Calculated properties

Task: estimate the DFT-PBEsol result for La3Os4Fe4B6 [Fmm2].
Answer: ρ 11.07 g/cm^3, mean NN distance 2.231 angstrom, lattice constant a 5.304 angstrom, lattice constant b 9.822 angstrom, c-axis lattice parameter 16.88 angstrom and average Os-site bond length (4 nearest neighbors) 2.203 angstrom

Q: What does DFT-PBEsol give for ordered ZnS0.5Se0.5 [P3m1, trigonal]?
A: The ρ is 4.824 g/cm^3, the mean NN distance is 2.352 angstrom, the lattice constant a is 3.881 angstrom, the c-axis lattice parameter is 6.380 angstrom and the average Zn-site bond length (4 nearest neighbors) is 2.383 angstrom.

Q: What does DFT (r2SCAN) give for MoZrS4 [Cmmm, orthorhombic]?
A: The ρ is 4.159 g/cm^3, the mean NN distance is 2.430 angstrom, the lattice constant a is 8.492 angstrom, the lattice constant b is 8.579 angstrom, the c-axis lattice parameter is 3.458 angstrom and the average Zr-site bond length (6 nearest neighbors) is 2.539 angstrom.

Task: estimate the DFT-PBEsol result for B2 RuTi [Pm-3m].
Answer: ρ 8.763 g/cm^3, mean NN distance 2.637 angstrom, lattice constant a 3.045 angstrom and average Ti-site bond length (8 nearest neighbors) 2.637 angstrom
When it is measured, a = 3.06 Å.

Q: What does DFT-PBEsol give for VNbCN [P-6m2, hexagonal]?
A: The ρ is 6.189 g/cm^3, the mean NN distance is 2.035 angstrom, the lattice constant a is 3.525 angstrom, the c-axis lattice parameter is 4.235 angstrom and the average V-site bond length (4 nearest neighbors) is 2.056 angstrom.

Q: What does r2SCAN+D3(BJ) give for hexagonal GaS (initial structure: P63/mmc)?
A: The ρ is 3.931 g/cm^3, the mean NN distance is 2.325 angstrom, the lattice constant a is 3.575 angstrom, the c-axis lattice parameter is 15.54 angstrom and the shortest Ga nearest-neighbor distance is 2.325 angstrom.
As measured, GaS (P63/mmc) has a density of 3.86 g/cm³ (298 K) and a = 3.586 Å (GaS type).

Task: estimate the DFT-PBEsol result for ordered Mg0.25Cd0.75S0.5Se0.5 [P3m1, trigonal].
Answer: ρ 4.690 g/cm^3, mean NN distance 2.534 angstrom, lattice constant a 4.183 angstrom, c-axis lattice parameter 13.63 angstrom and average Cd-site bond length (4 nearest neighbors) 2.586 angstrom

Task: estimate the DFT-PBE result for rutile HfO2 [P4_2/mnm, tetragonal].
Answer: ρ 9.161 g/cm^3, mean NN distance 2.097 angstrom, lattice constant a 4.861 angstrom, c-axis lattice parameter 3.229 angstrom and shortest Hf nearest-neighbor distance 2.097 angstrom
In experiments on HfO2 (tetragonal, P42/nmc), the density is 10 g/cm³ (high-temperature form).

Q: What does DFT-PBEsol give for CsYGa4H4 [P2/m, monoclinic]?
A: The ρ is 5.325 g/cm^3, the mean NN distance is 1.876 angstrom, the lattice constant a is 4.769 angstrom, the lattice constant b is 4.279 angstrom, the c-axis lattice parameter is 7.713 angstrom and the cell angle beta (conventional cell) is 90.21 degrees.

Q: What does DFT-PBE give for Li2Pt [P63/mmc]?
A: The ρ is 8.280 g/cm^3, the mean NN distance is 2.527 angstrom, the lattice constant a is 4.332 angstrom, the c-axis lattice parameter is 5.158 angstrom and the average first-shell bond length around the Li site is 2.731 angstrom.

Q: What does DFT (r2SCAN) give for Ni3Cu3Sn2 [Pm, monoclinic]?
A: The ρ is 9.505 g/cm^3, the mean NN distance is 2.586 angstrom, the lattice constant a is 4.678 angstrom, the lattice constant b is 4.280 angstrom, the c-axis lattice parameter is 5.271 angstrom and the cell angle beta (conventional cell) is 90.44 degrees.

Task: estimate the DFT-PBEsol result for InSe [Pnnm, orthorhombic].
Answer: ρ 6.345 g/cm^3, mean NN distance 2.641 angstrom, lattice constant a 4.464 angstrom, lattice constant b 11.03 angstrom, c-axis lattice parameter 4.121 angstrom and average Se-site bond length (3 nearest neighbors) 2.685 angstrom
Measurements on InSe (phase not stated) find a density of 5560 kg/m³.

Task: estimate the DFT-PBE result for BaPbTi2O6 [P4/mmm, tetragonal].
Answer: ρ 6.951 g/cm^3, mean NN distance 2.157 angstrom, lattice constant a 4.004 angstrom, c-axis lattice parameter 7.992 angstrom and average Ti-site bond length (6 nearest neighbors) 2.001 angstrom

Q: What does DFT (r2SCAN) give for Hf2VC3 [P2_1/m, monoclinic]?
A: The ρ is 10.91 g/cm^3, the mean NN distance is 2.189 angstrom, the lattice constant a is 5.489 angstrom, the lattice constant b is 3.175 angstrom, the c-axis lattice parameter is 7.753 angstrom and the cell angle beta (conventional cell) is 90.10 degrees.

Q: What does DFT (r2SCAN) give for cubic perovskite BaSnO3 (ε_[001] = -1%, uniaxial)?
A: The ρ is 7.176 g/cm^3, the mean NN distance is 2.231 angstrom, the shortest O–X distance (X in the first shell) is 2.047 angstrom, the longest O bond length in the first coordination shell is 2.073 angstrom and the average strain perpendicular to the loading direction is 0.241 %.
As measured, unstrained BaSnO3 (Pm-3m) has a density of 7.238 g/cm³.

Q: What does DFT-PBE give for HfPtSi [F-43m, cubic]?
A: The ρ is 11.71 g/cm^3, the mean NN distance is 2.645 angstrom, the lattice constant a is 6.108 angstrom and the average Hf-site bond length (4 nearest neighbors) is 2.645 angstrom.